At the DFT (PBEsol) level, trigonal TiSi2C3 (space group P3m1) shows a density of states within about 0.2 eV of the Fermi energy of 0.342 states/eV per atom.
According to DFT (PBE), Ba2SnTiO6 (space group P4/mmm) (+2% uniaxial strain along [100]) (remark: doubtful) has an orientationally averaged effective hole mass (harmonic average) of 1.155 m₀.
At the revPBE level, tetragonal WMoO6 (space group P4cc) (biaxial ε_∥ = -2%, (110) plane) (remark: doubtful) shows an orientationally averaged effective hole mass (harmonic average) of 1.777 m₀.
According to DFT (PBEsol), monoclinic MgZnO2 (space group C2/m) (under uniaxial strain of -3.6% in the [100] direction, other dimensions fixed) (remark: doubtful) has an orientationally averaged effective hole mass (harmonic average) of 0.922 m₀.
According to rev-vdW-DF2, trigonal ScGe2SbTe5 (space group P3m1) (-1% [1-100] uniaxial strain) has a strain energy per atom of 0.601 meV per atom and a uniaxial stress (tension positive) of -0.624 GPa.
At the rigid-ion Morse (force field) level, tetragonal BaTiO3 (space group P4mm) (remark: doubtful; without LO-TO splitting) shows an ω_max(Γ) of 644 cm-1. Experimentally, it has a highest zone-centre phonon of 515 cm⁻¹ (single crystal, Raman).
At the DFT (PBE) level, orthorhombic In (indium) (space group Cmme) (P = 1 GPa) shows a ρ_calc of 7.132 g/cm^3, a mean nearest-neighbour distance of 3.280 Å and a shortest In nearest-neighbor distance of 3.280 Å. When In (A6, tetragonal, I4/mmm) at ambient pressure is measured, the density is 7.28 g/cm³ (x-ray).
According to PET-OMat-S (machine-learned potential), rhombohedral PbSi5N8 (space group R-3m) has a bulk modulus of 224 GPa.
At the HSE06@PBE level, cubic cesium iodide (biaxially strained by -3.6% in the (110) plane, cell otherwise fixed) shows a theoretical band gap of 4.7 eV. Experiment gives CsI (B2 (CsCl type), Pm-3m) a band gap of 6.4 eV (at zero pressure).
At the PET-OMat-S (machine-learned potential) level, Na3As-type sodium antimonide (+3% [1-100] uniaxial strain) shows a mean atomic volume of 30 A^3/atom. Measurements on unstrained Na3Sb (P63/mmc) find a volume of 29.48 Å³/atom (diffraction).
According to DFT (r2SCAN), hexagonal Li2Fe3TeO8 (space group P63mc) (P = 4.5 GPa) has a total magnetic moment per atom of 1.0 μB per atom.
According to WC, a sheet of MoVTe4 has a density of states within about 0.2 eV of the Fermi energy of 0.735 states/eV per atom.
According to DFT (PBE), body-centered cubic silver (remark: doubtful) has a density of states within about 0.2 eV of the Fermi energy of 0.275 states/eV per atom.
At the DFT (r2SCAN) level, orthorhombic TiNbN2 (space group Pmm2) (same cell size and shape as TiWN2) shows a theoretical band gap of 0.0 eV.
According to PBE+D3(BJ), Sn2SSe3 (space group C2/m) has an a-axis lattice constant of 24.75 Å, a b-axis length of 3.801 Å, a lattice parameter c of 6.572 Å, a ρ_calc of 5.640 g/cm^3, a mean nearest-neighbour distance of 2.680 Å and a β (conventional cell) of 105.3 degrees.
At the DFT (PBEsol) level, trigonal Mo6O (space group P-31m) shows a theoretical band gap of 0.0 eV.